La4GePTe2 (space group P2/m) was studied in DFT (PBEsol), where its calculated band gap equals 0.00 eV.

Within DFT (r2SCAN), Sc3AlN4 (space group P2/m) (+1.5% biaxial strain in the (100) plane) is found to have a longest N bond length in the first coordination shell of 2.291 Å and a (100) out-of-plane strain of -0.816 %.

Nb4Cr (space group I4/m) was studied in PET-OMat-S (machine-learned potential), where its volume equals 17.0 Å3/atom.

Within DFT (r2SCAN), FePtP6 (space group C2/m) is found to have a density of 5.888 g/cm^3, an average nearest-neighbor distance of 2.232 Å, a unit cell dimension a of 11.12 Å, a lattice parameter b of 7.889 Å, a unit-cell parameter c of 7.901 Å and a β angle of the conventional unit cell of 134.7 deg.

Within DFT (r2SCAN), Mn4CoNi7Al4 (space group P-43m) (remark: doubtful: it includes the strain energy of another functional's geometry) is found to have a ΔHf of -0.52 eV atom⁻¹.

IrRuZnGa (space group F-43m) (-2% (110) biaxial strain) was studied in CHGNet 0.3.0 (machine-learned potential), where its volume equals 13.8 Å3/atom.

Cd2ZnSSe2 (space group Cmc21) (+2.4% [100] uniaxial strain) was studied in DFT-LDA, where its calculated direct band gap equals 0.661 eV.

Ru3Al4 (space group R-3m) was studied in vdW-DF-C09, where its electronic density of states near the Fermi level (within about 0.2 eV) equals 0.472 states/eV per atom.

CuZn4O5 (space group Immm) was studied in DFT (r2SCAN), where its density equals 6.934 g/cm^3, its average nearest-neighbor distance equals 2.125 Å, its unit cell dimension a equals 3.012 Å, its lattice parameter b equals 4.280 Å, its unit-cell parameter c equals 15.05 Å and its mean distance d_avg of the 6 nearest atoms from the Cu site equals 2.129 Å.

Nb4LiAlC2 (space group P-6m2) (same cell size and shape as Nb4ZnAlC2) was studied in DFT (r2SCAN), where its 589 nm reflectivity equals 41.64 %, its n(589 nm) equals 2.779, its absorption index k at 589 nm equals 2.183, its n(193 nm) equals 1.944 and its absorption index k at 193 nm equals 2.187.

Within PET-OMAD-S (machine-learned potential), W2Pt3 (space group I4/mmm) (remark: without LO-TO splitting) is found to have a top zone-centre optical mode of 194 1/cm.

TaW7 (space group Immm) was studied in PET-MAD-S 1.6 (machine-learned potential), where its Hill shear modulus equals 115.9 GPa, its E_Hill equals 296.0 GPa, its isotropic Poisson ratio (VRH) equals 0.278, its longitudinal sound velocity vl (polycrystalline) equals 4.467 km/s, its vt (polycrystal) equals 2.479 km/s and its Debye temperature from elastic constants equals 325.2 K.

When unstrained Na5NpO6 (C2/m) is measured, the volume is 13.07 Å³/atom (298 K, diffraction). Na5NpO6 (space group C2/m) (+2.25% (100) biaxial strain) was studied in PET-OMat-S+D3(BJ) (machine-learned potential), where its volume equals 13.1 Å3/atom.

MgNiGe2 (space group Cmcm) was studied in SOGGA, where its volume equals 16.1 Å3/atom.

TlCu2InCl6 (space group R-3) was studied in hybrid DFT (HSE06), where its volume equals 28.5 Å3/atom.

As measured, Nb2O5 (phase not stated) has an electron mass of 3 m_e (density-of-states). niobia (Nb2O5) (space group P-1) was studied in GLLB-SC, where its average electron effective mass equals 1.23 m0.